First-principles data

formula & space group & system & functional & remark & result & observed \\
\hline
Ir4CuAl3 & Pmmm, No. 47 & - & vdW-DF-cx & - & DOS near E_F (about ±0.2 eV) 0.385 states/eV per atom & - \\
Fe2InSi & P4/mmm & - & MACE-MPA-0 (machine-learned potential) & - & lowest zone-center optical phonon frequency (negative if imaginary) 85.94 cm⁻¹ & - \\
C18H10I2N2 & P21/c, No. 14 & - & MVS & - & hole conductivity effective mass (directional harmonic mean) 2.439 m_e & - \\
Cu2InAlO4 & P2/m & - & MACE-MPA-0 (machine-learned potential) & - & lowest zone-center optical phonon frequency (negative if imaginary) 91.03 cm⁻¹ & - \\
Rh & Fm-3m & -1% uniaxial strain along [110] & MEAM (force field) & - & energy difference ΔE with respect to the unstrained lattice 1.835 meV/atom; uniaxial normal stress (compression negative) -4.346 GPa & - \\
alpha-lead(II) oxide & - & -2% axial strain in the [110] direction & PBE0-1/3 & - & calculated E_g (direct) 4.404 eV & unstrained PbO (P4/nmm): smallest direct gap 2.84 eV (300 K, optical absorption) \\
LiMg2La & Fm-3m & - & DFT-HSE06 & doubtful: it includes the strain energy of another functional's geometry & formation energy from the elements -0.1 eV per atom & - \\
Cu2CdHfSe4 & Ama2, No. 40 & - & DFT-PBEsol & - & total energy with respect to the I-42m-ordered phase 64.35 meV/atom & - \\
LuFeNS & P4/mmm, No. 123 & - & DFT-r2SCAN & not the ground state & elastic constant C13 58.07 GPa; elastic constant C33 197.3 GPa; highest spin magnetic moment among all atomic sites 3.487 Bohr magnetons & - \\
Zr2Hf2PtSe10 & P3m1, No. 156 & -0.75% axial strain in the [11-20] direction & rev-vdW-DF2 & - & energy difference ΔE with respect to the unstrained lattice 0.492 meV/atom; uniaxial normal stress (compression negative) -0.837 GPa & - \\
Zr5Bi4 & P63/mcm & - & optB88-vdW & - & DOS near E_F (about ±0.4 eV) 0.688 states/eV per atom & - \\
In2TeSe & P-6m2, No. 187 & - & GW (G₀W₀@r²SCAN) & - & calculated band gap E_g 0.9 eV & - \\
Ni3As2O8 & P-1 & - & DFT-r2SCAN & doubtful: two programs disagree under PBEsol & net spin moment 0.3 μB/atom & - \\
ErSeBr & Pmmn, No. 59 & - & r²SCAN+D3(BJ) & not the ground state & average volume per atom 30 Å³ per atom & - \\
Sc2OsCu & P4/mmm, No. 123 & - & PET-OMat-S (machine-learned potential) & - & lowest zone-center optical phonon frequency (negative if imaginary) 118.2 cm⁻¹ & - \\
NbPt4S4Se6 & P3m1, No. 156 & - & rev-vdW-DF2 & - & DOS near E_F (about ±0.4 eV) 0.302 states/eV per atom & - \\
Ta3MoN2 & P-3m1, No. 164 & P-3m1 chemical order, 25% hetero-pairs & revTPSS & doubtful: it includes the strain energy of another functional's geometry & total energy with respect to the P3m1-ordered phase 0.553 meV/atom & - \\
HfMnTe4 & P-3m1, No. 164 & - & vdW-DF-C09 & - & calculated band gap E_g 0.0 eV & - \\
Ba2SrWSe6 & C2/m, No. 12 & - & DFT (LDA) & doubtful: it includes the strain energy of another functional's geometry & formation energy from the elements -1.2 eV per atom & - \\
Sb3Te4 & P63/m & - & PET-OMAD-S (machine-learned potential) & - & formation energy from the elements 0.0 eV per atom & - \\
Sr4MgZnSb4 & Cm, No. 8 & (001) plane strained biaxially by -0.75% & PET-OMAD-S (machine-learned potential) & - & average volume per atom 32 Å³ per atom & - \\
SnGeO4 & Cmmm, No. 65 & - & DFT-HSE06 & - & calculated band gap E_g 2.9 eV & - \\
ZnMn2CrO6 & R3, No. 146 & - & DFT-HSE06 & - & highest spin magnetic moment among all atomic sites 3.559 Bohr magnetons & - \\
Fe3InCd2 & P4/mmm, No. 123 & - & SevenNet-l3i5 (machine-learned potential) & without LO-TO splitting & highest-frequency Γ mode without LO–TO splitting 255 cm⁻¹ & - \\